DFT results

- ScAu2Al2 (space group I4/mmm): r²SCAN nearest neighbours (Au–Al) 2.57 Å, nearest neighbours (Sc–Au) 3.08 Å
- Sn4Te3Se (space group Cmmm): r2SCAN+rVV10 mean Bader basin volume (Sn) 25.3 Å³, mean Bader basin volume (Te) 37.0 Å³, mean Bader basin volume (Se) 31.5 Å³
- PaVCl6 (space group C2/m): r2SCAN+U+rVV10 formation energy -1.94 eV/atom
- La5Ni2Ga (space group I4/mcm): r²SCAN plasma frequency 1.99 eV, rms Fermi velocity 2.41 ×10⁵ m/s, resistivity times mean free path 33.2 ×10⁻¹⁶ Ω m², lowest plasma frequency 1.93 eV, highest plasma frequency 2.03 eV, resistivity times mean free path along best axis 32.1 ×10⁻¹⁶ Ω m²
- NaTlIn2Cl4 (space group P2/m): r2SCAN+SOC r2SCAN gap with the coupling 1.42 eV
- AuPd5Mg6 (space group Cmmm): r²SCAN unscreened plasma energy of free electrons 7.02 eV, least unscreened plasma energy over polarisations 6.73 eV, lowest plasmon 14.49 eV, plasmonic quality −ε1/ε2 at 633 nm 1.7, sunlight absorbed by an opaque piece 21 %, daylight through a 10 nm film 46 %
- Ir6Ru2Ni (space group C2/m): r²SCAN resistivity times mean free path along worst axis 8.82 ×10⁻¹⁶ Ω m²
- UPdPb2S5 (space group Cmc21): r²SCAN net magnetic moment 0.00 μB/atom
- NaBN2H6 (space group P21/c): r2SCAN+SOC valence spin splitting 0.00 meV, valence spin splitting coefficient α 0.00 eV Å, conduction spin splitting 0.00 meV, conduction spin splitting coefficient α 0.00 eV Å
- Cu2Fe2Ca3As4 (space group P2/c): r²SCAN states at the Fermi level per eV per atom of its element (Ca 3d) 0.11, states at the Fermi level per eV per atom of its element (Fe 3d) 0.62, states at the Fermi level per eV per atom of its element (Cu 3d) 0.077, states at the Fermi level per eV per atom of its element (As 4s) 0.004, states at the Fermi level per eV per atom of its element (As 4p) 0.12
- Ag2AlF5 (space group Immm): r²SCAN distance to the next valence band 0.06 eV
- MnPt5Ge (space group P4/mmm): r²SCAN shear modulus 78.4 GPa, Young's modulus 209 GPa, Poisson ratio 0.33, density 16.7 g/cm³, hydrostatic bulk modulus 210 GPa, universal anisotropy index 0.37
- Cu4NiMg5 (space group P4/mmm): r²SCAN volume 14.9 Å³/atom
- CrAsTe4 (space group P2/m): r2SCAN+rVV10 states at the Fermi level per eV per atom of its element (Cr 3d) 0.20, states at the Fermi level per eV per atom of its element (As 4s) 0.060, states at the Fermi level per eV per atom of its element (As 4p) 0.092, states at the Fermi level per eV per atom of its element (Te 5s) 0.009, states at the Fermi level per eV per atom of its element (Te 5p) 0.42
- Sr2CuO6H6 (space group P21/c): r2SCAN+U volume 9.5 Å³/atom; vs experimental value: volume 9.61 Å³/atom (296 K, diffraction)
- CrSr2F6 (space group P42/mnm): r2SCAN+U electrons per atom (filled shells, Cr 3d) 4.3, band centre from the valence band top (filled shells, Cr 3d) -1.79 eV, electrons per atom (filled shells, F 2p) 5.8, band centre from the valence band top (filled shells, F 2p) -5.92 eV
- TaCa2Na3Se6 (space group C2/m): r2SCAN+rVV10 nearest neighbours (Ta–Se) 2.60 Å, nearest neighbours (Ca–Se) 2.90 Å, nearest neighbours (Na–Se) 2.90 Å
- Ce2BaO4 (space group Pnma): r2SCAN+U effective density of valence states at 300 K 1.7e+21 per cm³, distance to the next valence band of its spin 0.00 eV
- Tl4Sc3NpTe8 (space group R-3m): r2SCAN+rVV10 mean Bader charge (Tl) 0.49 e, mean Bader charge (Sc) 1.69 e, mean Bader charge (Np) 1.62 e, mean Bader charge (Te) -1.08 e
- Y3As2Te (space group P-3m1): r2SCAN+rVV10 mean Bader charge (Y) 1.76 e, mean Bader charge (As) -1.94 e, mean Bader charge (Te) -1.41 e
- VGaMgO4 (space group P41): r2SCAN+U mean Bader charge (Mg) 1.75 e, mean Bader charge (Ga) 1.98 e, mean Bader charge (V) 1.94 e, mean Bader charge (O) -1.42 e
- Pt4Fe3V (space group Pmma): r²SCAN plasma frequency 3.80 eV, rms Fermi velocity 3.65 ×10⁵ m/s, resistivity times mean free path 14.6 ×10⁻¹⁶ Ω m², lowest plasma frequency 3.47 eV, highest plasma frequency 4.12 eV, resistivity times mean free path along best axis 13.3 ×10⁻¹⁶ Ω m²
- La5Al2Ge2 (space group Cmce): r²SCAN interband ε2 (0.5 eV) 63, interband ε2 (0.75 eV) 41, interband ε2 (1 eV) 29, interband ε2 (1.25 eV) 22, interband ε2 (1.5 eV) 19, interband ε2 (2 eV) 17
- Ga9Pt2Ho3 (space group Immm): r²SCAN nearest neighbours (Ga–Ga) 2.48 Å, nearest neighbours (Pt–Ga) 2.53 Å, nearest neighbours (Ho–Ga) 3.00 Å
- bismuthinite (Bi2S3): r2SCAN+rVV10 hole mass (along b) 1.1 m_e, hole mass (along c) 1.5 m_e, hole mass (along a) 1.9 m_e
- Tl2CoTh6 (space group P-62m): r²SCAN calculated band gap with spin-orbit coupling 0.00 eV
- Ti2PaNa3Te6 (space group C2/m): r2SCAN+rVV10 formation energy -1.03 eV/atom
- NbInS2 (space group P-6m2): r²SCAN plasma frequency 3.13 eV, rms Fermi velocity 4.44 ×10⁵ m/s, resistivity times mean free path 25.9 ×10⁻¹⁶ Ω m², lowest plasma frequency 2.57 eV, highest plasma frequency 3.38 eV, resistivity times mean free path along best axis 22.4 ×10⁻¹⁶ Ω m²
- In3AgCu2Mg3 (space group P-62m): r²SCAN calculated band gap 0.00 eV
- Bi2Au9La (space group R-3m): r²SCAN quadrupole coupling size (Bi) 138 MHz, highest NQR line (Bi) 23.0 MHz
- CdMg2Te3 (space group Cc): GW (G₀W₀@r2SCAN) calculated band gap 3.28 eV
- Ag7S5 (space group C2/m): r²SCAN colour CIELAB (L*) 59, colour CIELAB (a*) 15, colour CIELAB (b*) 20, colour CIELAB (C*) 25